Computed values

| formula | space group | case | method | remark | result | expt. |
|---|---|---|---|---|---|---|
| orthorhombic LiCH₃S₃ | Pna2₁ | - | PBE+D3(BJ) | - | average volume per atom 17.7 Å³/atom | - |
| rutile (titanium(IV) oxide) | - | +2% axial strain in the [001] direction | HSE06 | - | calculated E_g^dir 3.279 eV | unstrained TiO2 (rutile, P42/mnm): smallest direct gap = 3.2 eV |
| tetragonal La₂BiAlO₆ | P4/mmm | - | PBEsol | - | average volume per atom 13.8 Å³/atom | - |
| monoclinic Hf₂GeSi₃ | C2 | same cell size and shape as Ti₂GeSi₃ | PBEsol | - | calculated band gap 0.00 eV | - |
| rhombohedral MnZrO₃ | R3̄ | same cell size and shape as MnTiO₃ | rev-vdW-DF2+U | - | electron effective mass m* 1.90 m0 | - |
| rhombohedral CsLaS₂ | R3̄m | - | PBEsol | - | minimum optical phonon frequency ω_min at the Γ point (imaginary modes negative) 55.33 cm^-1 | - |
| hexagonal SrHgBi | P6₃/mmc | - | PET-OMAD-S (machine-learned potential) | - | average volume per atom 31.3 Å³/atom | - |
| hexagonal Y₃TiO₆ | P6̄2m | - | r2SCAN | - | net magnetization 0.09 Bohr magnetons per atom | - |
| tetragonal Co₂NiSi₆ | I4/mmm | -1% axial strain in the [110] direction | PBE | - | average volume per atom 12.9 Å³/atom | - |
| orthorhombic Al₂Sc₄InGaN₈ | Cmmm | - | PBEsol | - | lattice parameter a 6.179 Å; cell length b 8.846 Å; cell parameter along the c axis 6.172 Å; D_calc 5.221 g/cm3; average nearest-neighbor distance 2.107 Å | - |
| hexagonal TaNbC₂ | P6̄m2 | -1.6% (0001) biaxial strain | PET-OMat-S (machine-learned potential) | - | strain-induced change in total energy 10.72 meV per atom; average in-plane stress (σ_xx + σ_yy)/2 (tensile > 0) -9.408 GPa | - |
| metallic silver | - | - | GFN1-xTB (tight binding) | - | Voigt–Reuss–Hill shear modulus 23.27 GPa; Hill Young's modulus E_H 65.29 GPa; c11 131.7 GPa; c12 102.5 GPa; c44 31.78 GPa; polycrystalline Poisson's ratio ν (Hill average) 0.403 | shear modulus = 30.3 GPa (293 K, isotropic aggregate), Young's modulus = 79 GPa (fcc), C11 = 120 GPa (fcc, single crystal, 298 K), C12 = 93.4 GPa (A1, single crystal, 298 K, adiabatic), C44 = 45.4 GPa (fcc, single crystal, 298 K, adiabatic), Poisson's ratio = 0.367 (isotropic) |
| Cr2SiP4 | Pnma | - | PBE | - | net magnetization 0.00 Bohr magnetons per atom | - |
| monoclinic LiMgGa₂ | P2/m | - | LDA | - | near-Fermi-level density of states (DOS, window half-width ≈ 0.4 eV) 0.314 states/eV per atom | - |
| molybdenum | - | - | r2SCAN | - | average volume per atom 15.7 Å³/atom | volume = 15.59 Å³/atom (diffraction) |
| monoclinic Cd₅Zn₃S₈ | Cm | - | MACE-MPA-0+D3(BJ) (machine-learned potential) | without LO-TO splitting | highest phonon wavenumber at q = 0 (without LO–TO splitting) 321 cm^-1 | - |
| A15 Zr₃Au | Pm3̄n | -1% (110) biaxial strain | PBE | - | average volume per atom 20.8 Å³/atom | unstrained Zr3Au (Pm-3n): volume = 20.64 Å³/atom (diffraction) |
| Hg6SSe5 | P3m1 | - | Stillinger-Weber (force field) | - | Voigt–Reuss–Hill shear modulus 19.61 GPa; Hill Young's modulus E_H 52.48 GPa; c11 81.89 GPa; c12 42.42 GPa; c13 38.22 GPa; c33 85.59 GPa | - |
| orthorhombic Ga₄P₂AsSb | Amm2 | +3% axial strain in the [100] direction | optB88-vdW | doubtful: the gap is so narrow that the bands may be crossed or inverted | calculated band gap 0.08 eV | - |
| trigonal MgZn₂Se₃ | P3m1 | - | SevenNet-l3i5 (machine-learned potential) | without LO-TO splitting | highest phonon wavenumber at q = 0 (without LO–TO splitting) 306 cm^-1 | - |
| chalcopyrite cadmium silicon diarsenide | - | - | LDA | - | electron effective mass m* 0.04 m0 | - |
| monoclinic In₂GaAl₃N₆ | Cm | -2.25% (001) biaxial strain | PBEsol | - | average volume per atom 11.8 Å³/atom | - |
| GeBi2Sb2I2 | R-3m | - | PBE | - | calculated E_g^dir 0.316 eV | - |
| In2PSb | P-4m2 | - | PBEsol | - | formation energy from the elements 0.10 eV per atom | - |
| monoclinic Ca₃HgCu₂O₆ | P2/m | - | LDA | - | average volume per atom 12.1 Å³/atom | - |
| trigonal MgZnO₂ | P3m1 | +3% equibiaxial strain in (0001), other strain components zero | HSE06 | - | calculated E_g^dir 3.234 eV | MgZnO2 (alloy, P63mc): band gap = 4.5 eV (film) |
| tetragonal CsInCl₄ | P4₂/nmc | - | PBEsol | - | average volume per atom 37.3 Å³/atom | - |
| rock-salt TiN | Fm-3m | - | r2SCAN | - | near-Fermi-level density of states (DOS, window half-width ≈ 0.2 eV) 0.407 states/eV per atom; average band velocity magnitude at E_F 7.313 10⁵ m/s; Voigt–Reuss–Hill shear modulus 202.8 GPa; Hill Young's modulus E_H 495.8 GPa; c11 619.3 GPa; c12 136.3 GPa | shear modulus = 173 GPa (Brillouin scattering), Young's modulus = 345 GPa, C11 = 625 GPa (cubic), C12 = 165 GPa (cubic) |
| rhombohedral strontium titanium trioxide | R3m | - | PBE0 | - | calculated E_g^dir 4.506 eV | SrTiO3 (Pm-3m): smallest direct gap = 3.74 eV (photoelectrolysis quantum efficiency) |
| Ag2SnWS6 | R3 | - | MACE-MPA-0 (machine-learned potential) | - | minimum optical phonon frequency ω_min at the Γ point (imaginary modes negative) 29.27 cm^-1 | - |
| orthorhombic potassium aurate(III) | Cmcm | under uniaxial strain of +2% in the [001] direction, other dimensions fixed | PBE+D3 | doubtful: the k-points may have missed a band edge, or a crossing of bands | electron effective mass m* 1.20 m0 | - |
| rhombohedral Hf₂CSi | R3̄m | - | PET-OMat-S (machine-learned potential) | - | minimum optical phonon frequency ω_min at the Γ point (imaginary modes negative) 116.6 cm^-1 | - |